ZnS2 (Pa-3); optB88-vdW; volume: 18 Å³ per atom
fcc Ir (Fm-3m); optB88-vdW; isotropic shear modulus: 211 GPa; isotropic Young's modulus: 525 GPa; isotropic Poisson's ratio: 0.244; elastic constant C11: 569 GPa; elastic constant C12: 230 GPa; elastic constant C13: 230 GPa [expt.: shear modulus 210 GPa (fcc, 293 K), Young's modulus 520 GPa (291 K), Poisson's ratio 0.26, C11 580 GPa (single crystal, 300 K), C12 242 GPa (single crystal, 300 K)]
GdAl2 (Fd-3m); r²SCAN+rVV10; elastic constant C33: 181 GPa; elastic constant C44: 68.0 GPa; elastic constant C66: 68.0 GPa [expt.: C44 64.61 GPa (4 K, measured elastic constants)]
M'-yttrium tantalate; SCAN; volume: 12 Å³ per atom [expt.: volume 12.22 Å³/atom (diffraction)]
AlB2-type HfB2 (P6/mmm); vdW-DF2; elastic constant C33: 392 GPa; elastic constant C44: 225 GPa; elastic constant C66: 235 GPa
La2ZrS5 (Pnma); SCAN; calculated least direct gap: 1.45 eV
Ba3InS4Cl (I4/mcm); PBE+D3; volume: 28 Å³ per atom [expt.: volume 27.93 Å³/atom (296 K, diffraction)]
AlB2-type TiB2 (P6/mmm); r2SCAN meta-GGA; bulk modulus: 260 GPa [expt.: bulk modulus 237 GPa]